derived from AMSET without the carriers' screening of phonons (r2SCAN's bands fitted to HSE06's, with spin-orbit coupling), and from the phonons' Boltzmann equation (r2SCAN+rVV10) run on calcium zinc telluride (CaZn2Te3) (Cc) finished: n-type zT_max at 900 K with κ_lat extrapolated from 300 K = 0.794
DFT-r2SCAN run on Hg4Se3S (P-4m2) finished: crystallographic density D_x = 7.77 g/cm^3, decomposition energy (negative if stable) = 15 meV per atom, E_coh per atom = 1.79 eV per atom, N(E_F) = 0.01 per eV per atom
Boltzmann transport at a constant relaxation time (r2SCAN's bands fitted to HSE06's, with spin-orbit coupling) run on silver zinc indium selenide (AgZnInSe3) (Cm), temperature: 900, bands: hse06, doping: 19 finished: n-type Seebeck coefficient S (10¹⁹ cm⁻³, 900 K, CRTA) = -181 μV K⁻¹, m*_cond (10¹⁹ electrons/cm³, 900 K) = 0.15 mₑ, N_v*K* for 10¹⁹ electrons/cm³ at T = 900 K = 0.7, n-type PF_max (900 K, τ = 10 fs) = 6.3 μW/(cm K²), peak thermoelectric power factor (PF) for electrons along the most favorable axis at 900 K with a constant relaxation time of 10 fs = 6.8 μW/(cm K²), n-type PF_best/PF_worst at 900 K and the optimal doping for the best axis = 1.2
DFT-r2SCAN run on barium yttrium copper selenide (BaYCuSe3) (Cmcm) finished: bulk modulus B_0 = 50 GPa
Boltzmann equation in r2SCAN run on stillwellite-(Ce) (BCeO5Si) (remark: without scattering by spins) finished: max/min LTC anisotropy at 300 K (DFT-r2SCAN + BTE) = 1.73, lattice thermal conductivity along the least conductive direction at 300 K (r2SCAN) = 3.54 W m-1 K-1, mean κ_lat at T = 300 K obtained by solving the phonon Boltzmann equation with r2SCAN force constants = 4.40 W m-1 K-1
PBEsol, with HSE06's band energies run on KNdO2 (R-3m) finished: electron weighted mobility μ_w (mobility × DOS mass^(3/2)) = 65 cm²/(V s), electron mobility along the c axis of a tetragonal, trigonal or hexagonal crystal = 30 cm²/(V s)
DFT-PBEsol run on Na-Ca compound Na5Ca2 (R-3m) finished: crystallographic density D_x = 1.21 g/cm^3, decomposition energy (negative if stable) = 23 meV per atom, N(E_F) = 0.75 per eV per atom
HSE06+D3 run on As2DyK3S8 (C2/c) (remark: 4f moments left out) finished: magnetic moment per atom = 0.00 Bohr magnetons per atom
AMSET without the carriers' screening of phonons (r2SCAN's bands fitted to HSE06's, with spin-orbit coupling) run on scandium titanium oxide (Sc2TiO5) (Cmc2_1) finished: μ_h (AMSET, 900 K) = 1 cm²/(V s), peak thermoelectric power factor (PF) for holes calculated with AMSET at 900 K = 3.0 μW/(cm K²), S (AMSET, p = 10¹⁹ cm⁻³, T = 900 K) = 556 μV K⁻¹, peak p-type ZT at 900 K with an assumed lattice thermal conductivity = 0.25, μ_h (AMSET, 900 K, second-best axis) = 0.0 cm²/(V s), intrinsic hole–polar-phonon scattering rate at 900 K = 676.3 per ps
r2SCAN+rVV10 run on scandium palladium germanide (Sc3Pd4Ge4) (Immm) finished: formation energy from the elements = -0.88 eV per atom
anisotropic Eliashberg theory in r2SCAN run on Zr6ON2 (Pnnm) finished: anisotropic Migdal–Eliashberg critical temperature T_c calculated with r²SCAN = 5.0 K
r2SCAN0 run on B4O7Sr (Pmn2_1) finished: theoretical band gap = 10.50 eV; vs experiment: optical gap = 10.33 eV (orthorhombic Pmn21, optical absorption edge)
r2SCAN, with independent particles run on Ca3Bi4 (Fdd2) finished: extinction coefficient κ of the film at a wavelength of 248 nm = 2.17, film RI at 248 nm = 1.59
r2SCAN+rVV10 run on tantalum niobium boride (TaNbB) (Cmcm) finished: atomic volume = 13.6 Å³/atom
Boltzmann equation in r2SCAN run on langasite-type Ba3Ga3NbO14Si2 finished: off-diagonal share of the lattice thermal conductivity at 300 K from r2SCAN Boltzmann transport = 13.83 %, max/min LTC anisotropy at 300 K (DFT-r2SCAN + BTE) = 1.50, lowest principal lattice thermal conductivity at 300 K from the phonon Boltzmann equation with r2SCAN force constants = 2.37 W m-1 K-1, r2SCAN average phonon linewidth-to-frequency ratio at 300 K = 2.5 %, mean κ_lat at T = 300 K obtained by solving the phonon Boltzmann equation with r2SCAN force constants = 2.76 W m-1 K-1
r2SCAN+DMFT at 600 K with a fixed double counting run on L10 CoPt (P4/mmm) finished: DMFT luminous transmittance of a 10 nm thick metallic film = 17 %, energy gap of the paramagnetic phase in the DMFT optical-response calculation = 0.0 eV, ratio of DMFT to DFT optical spectral weight up to 0.5 eV = 66 %, α_DMFT(λ = 5000 nm) = 54.0 per μm, reflectivity at 5000 nm (DMFT) = 93 %, α_sol (flat surface, DMFT) = 24.6 %; vs experiment: CoPt (phase not stated): band gap = 0 eV (metallic, no gap)
HSE06, on the structure from r2SCANh, of the electrons alone, at long wavelengths run on Al2Ga3La3O14Sn (P321) finished: refractive index n (HSE06) = 1.866, birefringence Δn calculated with HSE06 = 0.001
r2SCAN+U run on strontium nickel oxide (SrNi4O8) (R-3m), (01-18)-oriented surface finished: γ_surf = 0.89 J m⁻²
DFT-r2SCAN run on Zr-Zn-Sn compound Zr5ZnSn3 (P6_3/mcm) finished: formation energy from the elements = -0.64 eV per atom
DFT-r2SCAN run on yttrium tin telluride (Y10Sn3Te3) (P-62m) finished: hyperbolic bandwidth = 0.00 eV, C* = 2, lightness in CIE L*a*b* colour space = 71.8, CIELAB a* = 1, colour coordinate b* = 2, lowest plasma energy ħω_p over all polarisations = 1.86 eV
DFT-r2SCAN run on Hf-Os compound Hf3Os (I-42m) finished: crystallographic density D_x = 14.96 g/cm^3, decomposition energy (negative if stable) = 71 meV per atom, E_coh per atom = 7.12 eV per atom, N(E_F) = 1.16 per eV per atom
a fit to the RPA's screening (on r2SCAN's bands) run on magnesium mercury zinc selenide (Mg2HgZn2Se5) (I-4m2) finished: inverse screening length = 1.17 Å⁻¹
r2SCAN's bands fitted to HSE06's (with spin-orbit coupling) run on CdBeSe2 (I-42d), temperature: 600, bands: hse06, carriers: electrons, doping: 19 finished: band gap used in the calculation (HSE06 with spin-orbit coupling) = 2.70 eV
r2SCAN+DMFT at 600 K, paramagnetic run on MnTi2O4 (Fd-3m), double counting: following, kelvin: 600 finished: E_g (DMFT, paramagnetic) = 0.0 eV, largest persistent on-site moment along one axis in the paramagnetic DMFT solution = 4.76 μ_B, largest single-axis instantaneous local moment from dynamical mean-field theory = 4.79 μ_B